Computed values

| Formula | Space group | Case | Method | Remark | Result | experiment |
|---|---|---|---|---|---|---|
| Cl1 I1 O2 Tl2 | Pmm2, #25 | biaxial ε_∥ = +2.4%, (001) plane | HSE06+D3(BJ) | - | average volume per atom 23 Å3/atom | - |
| Hf2N2S | P-3m1 | +2.25% uniaxial strain along [0001] | PBE0 | - | calculated VBM–CBM gap 2.4 eV | - |
| Al | R-3m | - | LDA | - | electronic density of states near the Fermi level (within about 0.4 eV) 0.376 states/eV per atom; max. Γ phonon freq. (computed cell) 278.1 1/cm | - |
| FrRbKNaOBr2 | Imm2 | - | LDA | doubtful | low-frequency dielectric constant 10 | - |
| Ir5 Rh1 | P4/mmm, #123 | - | r²SCAN | - | phonon-limited in-plane resistivity ρ_ab at 300 K 5.376 μΩ cm; e-ph resistivity at 300 K (I ∥ c) 6.154 μΩ cm; dimensionless electron–phonon coupling λ_el-ph 0.418; electron MFP at 300 K 7.896 nm | - |
| CoAuCu | P3m1 | +2% biaxial strain in the (11-20) plane | r²SCAN | - | cell length a 2.741 Å; unit-cell parameter c 6.625 Å; density ρ 12.54 g/cc; mean nearest-neighbour distance 2.581 Å; min. Cu–1NN distance 2.538 Å; largest Cu–ligand distance in the first coordination shell 2.827 Å | - |
| C3 Ca3 Se1 | P-6m2, #187 | -0.75% uniaxial deformation along [0001] | r²SCAN | without LO-TO splitting | highest Γ-point phonon frequency 1738 1/cm | - |
| Al2 B6 Sc1 | P6/mmm, #191 | - | HSE06 | - | E_form -0.4 eV/atom | - |
| Li5 Na1 O6 | Cm, #8 | - | HISS | - | calculated VBM–CBM gap 6.1 eV | - |
| Pb1 Ta2 | I4/mmm, #139 | - | LDA | - | electronic density of states near the Fermi level (within about 0.2 eV) 0.429 states/eV per atom; mean Fermi velocity ⟨v_F⟩ 5.107 10⁵ m/s | - |
| B1 Se1 Ta1 | R-3m, #166 | - | HSE06+D3(BJ) | - | frequency of the lowest Γ-point optical mode (negative values denote imaginary frequencies) 99.85 1/cm | - |
| Mn3ZnN antiperovskite | - | - | LDA (VWN) | - | electronic density of states near the Fermi level (within about 0.2 eV) 1.300 states/eV per atom; spin polarization near the Fermi level -20.91 %; maximum site-projected spin moment 2.251 μB | ordered moment = 1 μB (cubic, for Mn, 4.2 K, Mn II site) |
| Ba2 Ge1 Se4 | P21/m, #11 | - | LDA | doubtful: it includes the strain energy of another functional's geometry | E_form -1.3 eV/atom | - |
| B1 Na1 O4 V1 | I-4, #82 | - | PBEsol+SOC | - | electronic density of states near the Fermi level (within about 0.2 eV) 0.393 states/eV per atom; maximum site-projected spin moment 0.934 μB; largest magnitude of the atomic orbital moment μ_L 0.031 μB | - |
| Al2AsSb | Pmn21 | - | PBEsol | - | longitudinal acoustic velocity (polycrystalline average) 5.088 km s⁻¹; S-wave velocity of the polycrystalline material 2.821 km s⁻¹; Θ_D (elastic) 316.1 K | - |
| Ca1 Mn2 O8 | P-3m1, #164 | - | rVV10 | - | CBM effective mass 1.74 m_e | - |
| NbRh5 | Cmmm | - | PBEsol | - | E_form -0.3 eV/atom | - |
| W2IrCu | Cmmm | - | PBEsol | - | K_0 305 GPa | - |
| SrPdH6 | R-3m | -0.75% uniaxial strain along [0001] | HSE06 | - | calculated VBM–CBM gap 2.7 eV | - |
| Ba1 O2 Zn1 | Cmcm, #63 | biaxial ε_∥ = -1%, (001) plane | HSE06 | - | calculated VBM–CBM gap 4.0 eV | - |
| Ag1 Sn2 | R-3m, #166 | - | LDA | without LO-TO splitting | highest Γ-point phonon frequency 130 1/cm | - |
| Nb2Pt | I4/mcm | +1.6% biaxial strain in the (001) plane, other dimensions held | PET-MAD-S 1.6 (machine-learned potential) | - | strain energy 13.70 meV per atom; mean in-plane stress σ_∥ (positive = tensile) 7.611 GPa | - |
| As3 In4 P1 | P-4m2, #115 | - | r²SCAN | - | Θ_D (elastic) 261.1 K | - |
| Al2 Ni3 Ta1 | P4/mmm, #123 | using the TaIr3Al2 cell parameters | HSE06 | - | electronic density of states near the Fermi level (within about 0.2 eV) 0.638 states/eV per atom | - |
| Al1 As4 Ga1 In4 P2 | Cm, #8 | biaxial ε_∥ = +1.5%, (001) plane | HSE06 | - | largest As–ligand distance in the first coordination shell 2.677 Å; ε_zz (z normal to the (001) plane) -0.790 % | - |
| Ca1 Cu2 Sc1 Si2 | P-3m1, #164 | using the CaScCu2Ga2 cell parameters | r²SCAN | - | bulk resistivity × MFP, c direction 65.24 10⁻¹⁶ Ω m² | - |
| Ge1 Nb1 Ni1 | F-43m, #216 | using the NbNiSn cell parameters | r²SCAN | - | electronic density of states near the Fermi level (within about 0.2 eV) 1.092 states/eV per atom; mean Fermi velocity ⟨v_F⟩ 2.611 10⁵ m/s; maximum site-projected spin moment 0.000 μB; unscreened plasma energy averaged over polarisation directions 3.648 eV; (ρλ)_avg over directions 10.80 10⁻¹⁶ Ω m² | - |
| Cu3 S4 Sb1 | P-43m, #215 | - | PET-OMAD-S (machine-learned potential) | without LO-TO splitting | highest Γ-point phonon frequency 299 1/cm | Cu3 S4 Sb1 (I-42m): highest zone-centre phonon = 340 cm⁻¹ (nanostructure, micro-Raman) |
| CsTl2BiF6 | R3 | - | PBEsol | - | low-frequency dielectric constant 12 | - |
| Mo2TiTe6 | C2/m | - | HSE06 | doubtful: it includes the strain energy of another functional's geometry | E_form -0.4 eV/atom | - |
| Cu1 Nb1 Rh1 W1 | Pmm2, #25 | - | PET-OMat-S (machine-learned potential) | - | E_form 0.0 eV/atom | - |
| Al3 Ge1 Sr2 | R-3m, #166 | - | r²SCAN | - | bulk resistivity × MFP, c direction 20.34 10⁻¹⁶ Ω m² | - |